Calculated properties

At the PET-OMat-S (machine-learned potential) level, rhombohedral Zn₄Hg₂S₅Se in R3m (+1% equibiaxial strain in (0001)) (remark: without LO-TO splitting) shows a top optical phonon of 315 cm⁻¹.
According to PET-OMAD-S+D3(BJ) (machine-learned potential), tetragonal Al₂CuAgSe₄ in I-4 (at 4 gigapascals) (remark: without LO-TO splitting) has a top optical phonon of 399 cm⁻¹.
According to r2SCAN, rhombohedral Bi₂ZrCa in R-3m (remark: without LO-TO splitting) has a top optical phonon of 181 cm⁻¹.
At the SevenNet-0 (machine-learned potential) level, tetragonal GaRh₂BaAs in I4mm (+0.5% equibiaxial strain in (100)) (remark: without LO-TO splitting) shows a top optical phonon of 224 cm⁻¹.
According to PBEsol, WRu3 in Cmmm (on the lattice of WMo3) (remark: without LO-TO splitting) has a top optical phonon of 152 cm⁻¹.
At the PBEsol level, tetragonal GaBa₂O₃Cl in P4/nmm (remark: without LO-TO splitting) shows a top optical phonon of 590 cm⁻¹.
In the lab, unstrained ZnSe (zinc blende, F-43m) shows a highest zone-centre phonon of 205 cm⁻¹ (powder, 300 K, Raman scattering). At the r2SCAN level, B1 ZnSe (+1% equibiaxial strain in (001)) (remark: without LO-TO splitting) shows a top optical phonon of 81 cm⁻¹.
At the PBEsol level, triclinic SrBa₃N₄Br₂ in P1 (lattice parameters set to Ba₃SrN₄I₂ values) (remark: without LO-TO splitting) shows a top optical phonon of 1282 cm⁻¹.
At the PBEsol level, cubic Ir₃Cr in Pm-3m (+2% strain applied along the [111] axis) (remark: without LO-TO splitting) shows a top optical phonon of 194 cm⁻¹.
According to PBEsol, Zn4SSeTe2 in Cm (+1.5% uniaxial strain along [010]) (remark: without LO-TO splitting) has a top optical phonon of 298 cm⁻¹.
According to PBEsol, tetragonal IrLaSiO in P4/nmm (remark: without LO-TO splitting) has a top optical phonon of 657 cm⁻¹.
According to PBEsol, ZrSi2Ge3 in P3m1 (remark: without LO-TO splitting) has a top optical phonon of 381 cm⁻¹.